When cubic SnOS in P2₁3 (+3% uniaxial strain along [110], other dimensions held) is calculated with GGA-PBE, the energy relative to the unstrained cell is 4.404 meV/atom and the uniaxial stress, positive in tension is 2.642 GPa.
When tetragonal BaCaZr₂O₆ in P4/mmm is calculated with r²SCAN, the density is 5.259 g/cm³, the mean distance to the nearest neighbour is 2.237 Å, the lattice constant a is 4.160 Å, the lattice constant c is 8.316 Å and the mean distance from the Ca site to its 12 nearest neighbours is 2.900 Å.
When Ba2ZrSnO6 in P4/mmm (at 8 GPa) is calculated with GGA-PBEsol, the lattice constant a is 5.783 Å, the lattice constant c is 4.117 Å, the density is 7.003 g/cm³, the mean distance to the nearest neighbour is 2.213 Å and the mean distance from the Sn site to its 6 nearest neighbours is 2.043 Å.
When tetragonal LaNi₂Si₂ in I4/mmm is calculated with GGA-PBEsol, the formation energy is -0.82 eV/atom.
When 10H-SiC in P3m1 (-1% uniaxial strain along [1-100]) is calculated with GGA-PBE, the volume is 10.4 Å³/atom. In the lab, unstrained SiC (P3m1) shows a volume of 10.34 Å³/atom (diffraction).
When trigonal Zr₂SSe₃ in P3̄m1 (P-3m1 order with 12% unlike pairs) is calculated with optB88-vdW (remark: doubtful: it includes the strain energy of another functional's geometry), the formation energy is -1.54 eV/atom.
We ran GGA-PBEsol on orthorhombic WMoO₆ in Imma (+1% biaxial strain in the (100) plane) and found that its calculated smallest direct gap is 0.178 eV.
When orthorhombic KNaGeAs₂ in Ima2 (-0.5% biaxial strain in the (001) plane) is calculated with GGA-PBE, the calculated band gap is 0.70 eV.
We ran r²SCAN on trigonal CdHgTe₂ in P3m1 (-1% uniaxial strain along [11-20]) (remark: without LO-TO splitting) and found that its highest zone-center phonon frequency is 141 cm-1.
When cubic Pb₃SiGe₄ in P4̄3m (on the lattice of Sn3SiGe4) is calculated with GGA-PBE, the density of states within about 0.2 eV of the Fermi level is 0.114 states/eV per atom, the shear modulus (Hill average) is 24.33 GPa, the Young's modulus (Hill average) is 64.29 GPa, the elastic constant C11 is 81.41 GPa, the elastic constant C12 is 49.09 GPa and the elastic constant C44 is 32.01 GPa.
When a 2D slab of SnGeSe₂ (+1.6% uniaxial strain in its plane, at right angles to a shortest lattice vector) is calculated with GGA-PBEsol, the lattice constant a is 4.039 Å, the lattice constant b is 4.301 Å, the mean distance to the nearest neighbour is 2.599 Å, the height between the outermost atoms is 2.669 Å, the shortest distance from Se to its first shell of neighbours is 2.519 Å and the longest distance from Se to its first shell of neighbours is 3.081 Å.
When CdZnSSe in P3m1 (-1% biaxial strain in the (0001) plane) is calculated with Stillinger-Weber (force field), the volume is 23.3 Å³/atom.
We ran GGA-PBEsol on tetragonal MgCo₄O₅ in I4̄m2 and found that its volume is 10.9 Å³/atom.
We ran GGA-PBEsol on tetragonal BVO₄ in I4̄ (+1.6% uniaxial strain along [110]) (remark: without LO-TO splitting) and found that its highest zone-center phonon frequency is 1089 cm-1.
When monoclinic Ti₄NbN₅ in C2/m is calculated with PET-OMAD-S (machine-learned potential), the formation energy is -1.81 eV/atom.
We ran rev-vdW-DF2 on PbSi5C5Sn in P3m1 (+1.6% biaxial strain in the (0001) plane, other dimensions held) and found that its density of states within about 0.4 eV of the Fermi level is 0.138 states/eV per atom, its energy relative to the unstrained cell is 9.116 meV/atom and its mean in-plane stress, positive in tension is 6.515 GPa.
We ran GGA-PBE on rhombohedral CuZnSn₂O₆ in R3 and found that its formation energy is -1.25 eV/atom.
When cubic BaSrZr₂O₆ in Fm3̄m is calculated with r²SCAN, the mean electron effective mass is 0.51 m_e.
When Ti2NbW3Al10 in P4mm is calculated with PET-OMAD-S (machine-learned potential), the shear modulus (Hill average) is 55.84 GPa, the Young's modulus (Hill average) is 147.7 GPa, the elastic constant C11 is 175.1 GPa, the elastic constant C12 is 157.6 GPa, the elastic constant C13 is 89.60 GPa and the elastic constant C33 is 224.4 GPa.
When cubic CaF₂ in Fm3̄m (-2.4% biaxial strain in the (001) plane) is calculated with GGA-PBE, the mean electronic relative permittivity is 2.322. In experiments on unstrained CaF2 (Fm-3m), the electronic permittivity is 2.05.
We ran GGA-PBE on antifluorite Li₂O (+3.6% biaxial strain in the (001) plane) and found that its static dielectric constant is 8.8. In experiments on unstrained Li2O (Fm-3m), the static permittivity is 6 (at 7-15 GHz, before irradiation, microwave cavity perturbation).
We ran r2SCAN+rVV10 on FePtPdNi in P2/m (+4.5% uniaxial strain along [100], other dimensions held) and found that its density of states within about 0.2 eV of the Fermi level is 0.765 states/eV per atom, its mean Fermi velocity is 3.661 10⁵ m/s, its spin polarisation near the Fermi level is -58.94 % and its largest spin moment on one atom is 3.334 μB.
We ran GGA-PBEsol on zinc-blende ZnS in F-43m (+1.6% biaxial strain in the (001) plane) and found that its hole mass (harmonic mean over directions) is 0.349 m_e, its energy relative to the unstrained cell is 2.582 meV/atom and its mean in-plane stress, positive in tension is 1.422 GPa. Experimentally, unstrained ZnS (zincblende, F-43m) has a hole mass of 0.59 m_e (300 K).
When tetragonal Mg₄SnGe in P4/mmm is calculated with GGA-PBEsol, the elastic constant C44 is 35.07 GPa, the Poisson's ratio (Hill average) is 0.221, the longitudinal speed of sound in a polycrystal is 5.195 km/s, the transverse speed of sound in a polycrystal is 3.110 km/s and the elastic Debye temperature is 358.0 K.